DFT results

RbKAuAs (Ama2), (110) surface, 9.7 Å film
functional: vdW-DF3-opt1
remark: doubtful: it includes the strain energy of another functional's geometry
surface formation energy: 0.5 J/m²

CaCoMnGe2 (I-4m2, #119), (100) surface, 7.9 Å thick
functional: GAM
total magnetic moment per atom: 0.7 μB/atom

Ga4NP2As (Cm), (010) surface, 5.6 Å film
functional: r2SCAN+D4
E_vac − E_CBM: 4.6 eV

Zr5In3 (Fmmm, #69), (110) surface, 5.1 Å thick
functional: r2SCAN+rVV10
electron work function: 4.2 eV

AuAg (Pmma, #51), (001) surface, 10.0 Å thick
functional: DFT-r2SCAN
DOS within ~0.2 eV of E_F: 0.263 states/eV per atom

Fe7Si (I4/mmm), (100) surface, 5.9 Å film
functional: DFT (LDA)
total magnetic moment per atom: 1.9 μB/atom

CaMg2Hf9N3 (P-3m1, #164)
functional: AM05
computed band-gap energy: 0.0 eV

W3CoB3 (Cmcm, #63), neutral boron vacancy (VB) (9-fold site), 42-atom supercell, referenced to the pure elements
functional: DFT-PBEsol
formation enthalpy: 1.6 eV

Zr2MoCu (P4/mmm, #123), (110) surface, 4.7 Å thick
functional: DFT-r2SCAN
surface formation energy: 1.8 J/m²

YZnSn2, film, in (100) orientation,, thickness ≈ 9 Å
functional: HISS
computed band-gap energy: 0.0 eV

Hf2Sn (I4/mmm, #139), (001) surface, 19.2 Å thick
functional: vdW-DF-C09
electron work function: 3.4 eV

Au4In3Sn2Sb (P3m1, #156), neutral tin vacancy (VSn) (4-fold site), 30-site supercell
functional: DFT-r2SCAN
average nearest-neighbor outward relaxation at the defect site: 0.067 Å
largest displacement of a host atom: 0.219 Å

Zr3Ti3GaBi2 (P-62m, #189)
functional: DFT-r2SCAN
spectral reflectance at 589 nm: 49.50 %
refractive index at a wavelength of 589 nm: 2.806
imaginary part of the refractive index at 589 nm: 2.782
refractive index at a wavelength of 193 nm: 2.007
imaginary part of the refractive index at 193 nm: 2.773

CaPt2GaSn (P4/nmm, #129), (100) surface, 8.5 Å thick
functional: DFT-r2SCAN
mean nearest-neighbor separation: 2.645 Å
extent of the slab's atomic coordinates along the surface normal: 7.932 Å
shortest interatomic distance: 2.478 Å

Au2Ag (I4/mmm, #139), (001) surface, 6.1 Å thick
functional: optB86b-vdW
remark: doubtful
electron work function: 5.2 eV

YHBrI (R3m)
functional: r2SCAN+D3(BJ)
cell volume per atom: 24 Å^3/atom

Fe3CoNi (P4mm, #99), (110) surface, 5.2 Å thick
functional: HISS
electron work function: 4.1 eV

HfCoNiZn (F-43m, #216)
functional: DFT-HSE06
DOS within ~0.4 eV of E_F: 0.539 states/eV per atom

GaAl4BP6 (Cm, #8)
functional: PET-MAD-S 1.6+D3(BJ) (machine-learned potential)
formation energy per atom: -0.5 eV atom⁻¹

Ta3In (P4/mmm), (110) surface, 4.8 Å film
functional: DFT-HSE06
electron work function: 4.8 eV

YScInAl (F-43m), neutral Y vacancy, 32-atom cell, from the pure elements
functional: DFT-HSE06
remark: doubtful: it includes the strain energy of another functional's geometry
formation enthalpy: 0.9 eV

weissbergite (thallium antimony sulfide)
functional: DFT-PBEsol
cell volume per atom: 26 Å^3/atom
observed: volume 26.66 Å³/atom (diffraction)

Ir3Ni (I4/mmm, #139), (100) surface, 7.5 Å thick
functional: DFT (LDA)
electron work function: 5.5 eV

ordered Ga0.5Al0.5N (P4/nmm, #129), neutral antisite aluminum on the gallium sublattice (AlGa), 32-atom supercell, referenced to the pure elements
functional: SCAN+rVV10
formation enthalpy: -2.7 eV

FeCoNi4S8 (I-4m2, #119)
functional: OFR2
DOS within ~0.4 eV of E_F: 0.535 states/eV per atom

TaNi2Te2 (Pnma, #62), 2D slab, thickness of 2 layers
functional: rVV10
DOS within ~0.2 eV of E_F: 0.543 states/eV per atom

Mg4Au2Sn (R-3m, #166), lead atom occupying a tin lattice site (PbSn), 1/4 substitution
functional: DFT-HSE06
ΔE_sub: 0.1 eV

Pd3NiCu2 (P4/mmm)
functional: DFT-PBEsol
DOS within ~0.2 eV of E_F: 0.859 states/eV per atom
DOS spin polarization near E_F: -55.85 %
isotropic shear modulus μ (Hill approximation): 42.64 GPa
Hill Young's modulus E_H: 119.1 GPa
elastic stiffness c11: 207.1 GPa
elastic stiffness c12: 179.1 GPa

Rh2Ni2AsP (P4mm), Pt substituting for Rh (next to 1 P), 1 in 8
functional: DFT-PBEsol
ΔE_sub: 0.8 eV

TiMnFe4 (F-43m, #216), neutral iron vacancy (VFe), 24-site supercell
functional: DFT-PBEsol
remark: doubtful
DOS within ~0.4 eV of E_F: 1.124 states/eV per atom
DOS spin polarization near E_F: 13.87 %
total magnetization of the cell: 34.97 μB
largest local spin magnetic moment μ_spin: 3.309 μB

SrZnIn3 (Fmm2, #42)
functional: DFT-HSE06
cell volume per atom: 26 Å^3/atom

Sr2P2O7 (C2/m)
functional: SevenNet-0+D3(BJ) (machine-learned potential)
remark: without LO-TO splitting
maximum zone-center phonon frequency (no LO-TO splitting): 1067 1/cm